Calculated properties

Calculations on lithium calcium orthosilicate in I-42m, tetragonal with PBE0@PBE yield a calculated smallest direct gap of 8.484 eV. With DFT-PBEsol, we obtain for Be2Ru in P6_3/mmc, hexagonal an energy of formation of -0.32 eV/atom. Calculations on BaTiO3 in Amm2 (+3% uniaxial strain along [010]) with MACE-MPA-0 (machine-learned potential) yield an energy relative to the unstrained cell of 5.289 meV/atom and a uniaxial stress, positive in tension of 3.884 GPa. Calculations on Mn3GaN in Pm-3m with DFT-PBEsol yield a volume of 10.3 Å³/atom. Measurements on it find a volume of 11.85 Å³/atom (diffraction). Calculations on hexagonal gadolinium sesquioxide (ε_biax = +2% in the (0001) plane) with WC yield a largest spin moment on one atom of 7.007 μB. Calculations on GeSi3 in P2/m, monoclinic with SevenNet-0 (machine-learned potential) (remark: without LO-TO splitting) yield a top optical phonon of 396 cm-1. Experiment gives Si0.75Ge0.25 (diamond-type random alloy, Fd-3m) a highest zone-centre phonon of 502 cm⁻¹ (film, 300 K, Raman scattering). With PET-OMat-S (machine-learned potential), we obtain for Cr2AlGaO6 in R3 (remark: not the ground state) a lowest optical phonon at the zone centre (negative if imaginary) of 198.9 cm⁻¹. Calculations on Mo2VReS8 in P-6m2 with vdW-DF-C09 (remark: doubtful: it includes the strain energy of another functional's geometry) yield an energy of formation of -1.02 eV/atom. Calculations on Ge5Si11 in Pm, monoclinic with DFT (r2SCAN) yield a lattice constant a of 6.712 Å, a lattice constant b of 3.879 Å, a lattice constant c of 12.82 Å, a density of 3.344 g/cm³, a mean distance to the nearest neighbour of 2.367 Å and a β of the conventional cell of 90.01 °. Calculations on Co4Nb4Si7 in I4/mmm, tetragonal with DFT-PBE yield a largest spin moment on one atom of 0.000 μB. Calculations on FeNiPdPt in Pmmm, orthorhombic (+2.4% equibiaxial strain in (100), other strain components zero) with DFT-PBEsol yield a net moment of 1.18 μB/atom. With DFT-PBEsol, we obtain for thortveitite-type magnesium diarsenate in C2/m, monoclinic (ε_biax = +2% in the (001) plane) a calculated band gap of 2.95 eV.